Compound, Symmetry, Case, Theory, Remark, Result, experimental value
In4BAs3Sb2, "Cm, #8", -, GGA-PBEsol, -, atomic volume 26.9 Å3/atom, -
LiGaS2, "P-4m2, #115", -, r²SCAN, -, mean phonon thermal conductivity κ_ph at a temperature of 300 K 28.50 W/m·K; lattice thermal conductivity perpendicular to the c axis at 300 K 36.43 W/m·K; lattice contribution to the c-axis thermal conductivity at 300 K 12.63 W/m·K; average lattice thermal conductivity of the isotopically pure crystal at 300 K 29.78 W/m·K, "LiGaS2 (Pna21): thermal conductivity = 9.108 W/(m K) (along b, 296.7 K, laser flash), thermal conductivity = 9.11 W/(m K) (along b, at 296.7 K, by the laser flash method, on a single crystal), thermal conductivity = 10.06 W/(m K) (along c, 296.6 K, laser flash)"
In7P6As, "R3m, #160", -, GGA-PBEsol, -, lowest optical phonon frequency at Γ (imaginary shown as negative) 28.41 cm⁻¹; mean phonon thermal conductivity κ_ph at a temperature of 300 K 29.49 W/m·K; lattice thermal conductivity perpendicular to the c axis at 300 K 31.23 W/m·K; lattice contribution to the c-axis thermal conductivity at 300 K 26.00 W/m·K; average lattice thermal conductivity of the isotopically pure crystal at 300 K 29.63 W/m·K, -
Mg4AuCu3, "P4/mmm, #123", -, HSE, -, calculated E_gap 0.00 eV, -
Hf2N, "P-3m1, #164", -, PET-OMat-S (machine-learned potential), -, heat of formation -1.28 eV/atom, -
TiCuZn, "P4mm, #99", same cell size and shape as TiRhZn, r²SCAN, -, DOS within ~0.2 eV of E_F 0.644 states/eV per atom; spin polarisation of the electronic states near the Fermi level 21.97 %; maximum atom-resolved spin moment 0.762 μ_B; isotropically averaged Drude plasma energy 4.324 eV; intraband plasma frequency ω_p (E ∥ ab) 4.516 eV; free-carrier plasma energy in the c direction 3.909 eV, -
YAgAu2, "I4/mmm, #139", -, r²SCAN, -, calculated E_gap 0.00 eV, -
LiAlS2, "I-42d, #122", -, GGA-PBEsol, -, orientationally averaged effective hole mass (harmonic average) 0.702 m_e; Hill shear modulus 21.30 GPa; polycrystalline Young's modulus (Hill) 55.63 GPa; C11 67.76 GPa; C12 31.00 GPa, -
BaCaZn2Pb2, "P-3m1, #164", -, HSEsol, -, C33 45.35 GPa; C44 32.54 GPa; Poisson's ratio (Voigt–Reuss–Hill average) 0.200; aggregate compressional wave velocity V_P 3.331 km/s; polycrystalline transverse sound velocity 2.040 km/s; elastic Debye temperature θ_D 221.7 K, -
ZnGeN2, "R-3m, #166", (10-10)-plane biaxial strain: -1%, BLYP, -, "calculated direct gap E_g,dir 1.047 eV", "unstrained ZnGeN2 (beta-NaFeO2-type orthorhombic, Pna21): band gap = 3.4 eV (powder, UV-vis diffuse reflectance)"
ZnSiAsP, "I2_12_12_1, #24", -, r²SCAN, -, heat of formation -0.33 eV/atom, -
Mg6GaAl, "Amm2, #38", -, GGA-PBEsol, doubtful, DOS within ~0.2 eV of E_F 0.459 states/eV per atom, -
Hf2SnGeO8, "C222, #21", -, HLE17, -, orientationally averaged effective hole mass (harmonic average) 3.574 m_e, -
MgCd2S3, "P-3m1, #164", (0001)-plane biaxial strain: -1%, HSE, -, "calculated direct gap E_g,dir 2.506 eV", -
RbScO2, "P6_3/mmc, #194", under uniaxial strain of -2% in the [1-100] direction, PET-OMAD-S (machine-learned potential), -, atomic volume 14.2 Å3/atom, unstrained RbScO2 (P63/mmc): volume = 14.63 Å³/atom (diffraction)
Zr2MnZn3, "R-3m, #166", -, PBEsol+SOC, -, total magnetic moment per atom 0.00 μB per atom, -